DFT results

With r2SCAN, we obtain for Ag2HgSiSe2Te2 (Aem2) a volume per atom of 28.8 A^3/atom. With PBEsol, we obtain for the (001) surface of GdPd2Si (Pnma) (8.3 Å film) a density of states N(E) averaged over approximately EF ± 0.2 eV of 0.753 states/eV per atom, a spin polarization around the Fermi energy of -33.73 % and a maximum spin magnetic moment on a single atom of 7.002 μ_B. Calculations on sodium at the barium position (Na_Ba) in Ruddlesden-Popper Ba2ZrO4 (I4/mmm) (1 of 10 replaced) with PBEsol yield a calculated maximum gap around the Fermi energy of 3.160 eV and a calculated energy separation between the highest filled and lowest empty states of 0.000 eV. With r2SCAN, we obtain for hafnium at the tungsten position (Hf_W) in WRu2 (C2/c) (1 of 16 replaced) a density of states N(E) averaged over approximately EF ± 0.4 eV of 0.754 states/eV per atom. With r²SCAN+rVV10, we obtain for a (100)-oriented SrCoRuGe2 surface (I-4m2) (thickness t = 6.2 Å) a surface energy of 1.77 J m-2. With HSE06, we obtain for CaMg5Sn6 (C2/m) (remark: doubtful: it includes the strain energy of another functional's geometry) an E_form of -0.18 eV atom⁻¹. With vdW-DF2, we obtain for a (100)-oriented Fe2MnGeN surface (I4/mcm) (thickness t = 7.7 Å) (remark: not the ground state) a calculated bandgap energy of 0.00 eV. With HSE06, we obtain for zinc at the thallium position (Zn_Tl) (9-fold site) in GdTl9Te6 (I4/m) (1 of 18 replaced) (remark: doubtful: it includes the strain energy of another functional's geometry) a substitution energy of 0.96 eV. Calculations on Ta4VSi (Amm2) with r2SCAN yield a crystallographic density Dx of 13.50 g cm⁻³, an average nearest-neighbor distance ⟨dNN⟩ of 2.729 Å, a unit-cell edge length a of 3.414 Å, a lattice constant b of 4.391 Å, a c-axis length of 13.17 Å and an average bond length from V to its 8 closest atoms of 2.763 Å. Calculations on the (110) surface of MnCo2Al (Fm-3m) (4.0 Å film) with r2SCAN (remark: doubtful) yield a surface energy of 2.34 J m-2. Experiment gives Cd0.75Zn0.25O (alloy, Fm-3m) an optical gap of 2.8 eV. Calculations on ordered Cd0.75Zn0.25O (Cmmm) with r²SCAN0 yield a calculated maximum gap around the Fermi energy of 2.001 eV and a calculated energy separation between the highest filled and lowest empty states of 2.001 eV. Calculations on a (11-20) film of Ta2Nb2C3 (about 8 Å thick (on the ordered crystal's own axes), with Ti for the outermost Ta) with PBEsol yield an average nearest-neighbor distance ⟨dNN⟩ of 2.093 Å, a thickness between the outermost atoms of 6.268 Å and a nearest-neighbour distance from a substitution site to the rest of the slab of 2.042 Å. With r²SCAN+D4, we obtain for AlSiS3 (P-31m) an electron effective mass m* of 0.44 m_e. With r2SCAN, we obtain for VNbO4 (I-4m2) a density of states N(E) averaged over approximately EF ± 0.4 eV of 0.380 states/eV per atom, a spin polarization around the Fermi energy of 91.04 % and a maximum spin magnetic moment on a single atom of 1.603 μ_B. With PBEsol, we obtain for a neutral molybdenum interstitial (Mo_i) in MoAs (P3m1) (36-atom supercell) a density of states N(E) averaged over approximately EF ± 0.4 eV of 0.522 states/eV per atom. Calculations on a (110)-oriented CoCuAl2 surface (Fm-3m) (thickness t = 8.2 Å) with LDA yield a work function φ of 4.87 eV. Calculations on a (100)-oriented IrAu2Zn5 surface (I4/mmm) (thickness t = 4.0 Å) with r2SCAN yield a density of states N(E) averaged over approximately EF ± 0.2 eV of 0.307 states/eV per atom. Calculations on Zr substituting for La in SrLaRh5As2 (P4/mmm) (1 in 4) with PBEsol yield a unit-cell edge length a of 4.163 Å, a c-axis length of 9.143 Å, a mean distance between the dopant and its 12 nearest neighbours of 2.840 Å and a relative variation of the volume per atom of -1.566 %. With r2SCAN, we obtain for zinc at the vanadium position (Zn_V) in pyrochlore Y2V2O7 (1 of 8 replaced) a unit-cell edge length a of 10.01 Å, a mean distance between the dopant and its 6 nearest neighbours of 2.052 Å and a relative variation of the volume per atom of 0.296 %. Calculations on a (11-20)-oriented ordered Hf1.5Zr0.5BiAs surface (P3m1) (thickness t = 5.9 Å) with r2SCAN yield a density of states N(E) averaged over approximately EF ± 0.2 eV of 0.382 states/eV per atom. With SevenNet-l3i5+D3(BJ) (machine-learned potential), we obtain for SbAlO3 (R3m) a volume per atom of 11.4 A^3/atom. With rMS-RPBEl, we obtain for a (101)-oriented RbSrCl2Br surface (P4/mbm) (thickness t = 4.7 Å) a calculated Eg (direct) of 4.946 eV. With r²SCAN+D4, we obtain for bismuth at the cadmium position (Bi_Cd) (next to 4 S) in Cd2Zn4S5Se (Pm) (1 of 4 replaced) a total spin moment ms of the cell of 1 μ_B and a maximum spin magnetic moment on a single atom of 0.283 μ_B. With LAK, we obtain for SrBe2P2 (I4/mmm) a direction-averaged hole mass mh (harmonic mean) of 0.266 m_e.